Calculated properties

| formula | space group | case | method | remark | result | experiment |
|---|---|---|---|---|---|---|
| In2SnSi3O11 | P1 | - | rVV10 | - | heat of formation -2.16 eV/atom | - |
| Cs2BaCd2Se4 | C2/m | +1.2% strain applied along the [100] axis | PBEsol | - | lowest zone-center optical phonon frequency (negative if imaginary) 34.29 cm^-1; average high-frequency dielectric constant 5.191; mean long-wavelength refractive index 2.279 | - |
| NbRh5 | Cmmm | +2.4% biaxial strain in the (001) plane | HSE06 | - | theoretical electronic band gap 0.00 eV | - |
| rhombohedral Bi2Se3 | R-3m | -1.2% uniaxial strain along [11-20] | LDA | - | V/N 27.1 A^3/atom | unstrained Bi2Se3 (R-3m): volume 28.38 Å³/atom (diffraction) |
| Mg2OS | Pmmn | ε_biax = +1.6% in the (001) plane, all other strains zero | WC | - | theoretical electronic band gap 2.96 eV | - |
| GeSi4C5 | Imm2 | - | r2SCAN | - | heat of formation -0.22 eV/atom | - |
| InBiSe2 | R3m | - | PBE0 | - | theoretical electronic band gap 1.35 eV | - |
| WC | Cmcm | - | PET-MAD-S 1.6 (machine-learned potential) | - | lowest zone-center optical phonon frequency (negative if imaginary) 64.37 cm^-1 | - |
| AuMgCuZn | F-43m | - | PET-OMat-S (machine-learned potential) | - | V/N 15.5 A^3/atom | - |
| Nb2CrMn | Fm-3m | +1% uniaxial strain along [001] | PBEsol | without LO-TO splitting | ω_max(Γ) 267 cm^-1 | - |
| MnFe2Si | Fm-3m | +0.8% biaxial strain in the (110) plane | PET-OMat-S (machine-learned potential) | - | V/N 11.0 A^3/atom | unstrained MnFe2Si (Fm-3m): volume 10.92 Å³/atom (diffraction) |
| KCaBr3 | Cmcm | - | DD-r2SCANH | - | theoretical electronic band gap 7.37 eV | - |
| Ga5Al2SbAs6 | R3m | uniaxial [11-20] strain of +3%, laterally clamped | PBEsol | - | lowest zone-center optical phonon frequency (negative if imaginary) 31.37 cm^-1 | - |
| W3TiC4 | P-6m2 | - | mBEEF | - | magnetic moment 0.08 Bohr magnetons per atom | - |
| CaPtGeSi2 | I4mm | on the lattice of CaNiGeSi2 | HSE06 | - | theoretical electronic band gap 0.00 eV | - |
| MoInOCl4 | C2 | - | r2SCAN+rVV10 | doubtful | effective mass of electrons 3.76 m_e | - |
| CuAl5 | P-62m | - | optB88-vdW | - | DOS near E_F (about ±0.2 eV) 0.421 states/eV per atom | - |
| Ba4ZnCd | P2/m | - | HISS | - | V/N 46.7 A^3/atom | - |
| c-BN | - | ε_biax = +0.8% in the (110) plane | r2SCAN | - | mass density 3.445 g/cm^3; mean nearest-neighbour distance 1.567 angstrom; shortest B–neighbor distance in the first coordination shell 1.567 angstrom; distance from B to its farthest first-shell neighbor 1.577 angstrom; out-of-plane strain normal to (110) -0.168 % | unstrained BN (cubic (β), F-43m): density 3480 kg/m³ |
| Ca4MgAg | P4/mmm | - | r2SCAN+SOC | - | V/N 33.0 A^3/atom | - |
| KLi2AsS4 | I-42m | - | HSE06 | - | V/N 22.6 A^3/atom | - |
| rhombohedral LaAlO3 | - | sheared by +2.25% between the [1-100] and [11-20] axes | GW (G₀W₀@HSE06) | - | theoretical minimum direct band gap 5.440 eV | unstrained LaAlO3 (perovskite, R-3c): band gap 5.6 eV |
| ScNiZn4 | P-6m2 | constrained to the YNiZn4 lattice | LDA | - | DOS near E_F (about ±0.2 eV) 0.552 states/eV per atom | - |
| Cd2HgSeTe2 | Cm | - | r2SCAN | - | V/N 33.1 A^3/atom | - |